With DFT-LDA, we obtain for AlBN₂ (P4̄m2) (+3% shear deformation between [001] and [100]) a mean electron effective mass of 0.42 m_e.
Calculations on CaCl₂ (calcium chloride) (Fm3̄m) with DFT-LDA yield a volume of 23.2 Å³/atom. Experiment gives CaCl2 (Pnnm) a volume of 28.09 Å³/atom (diffraction).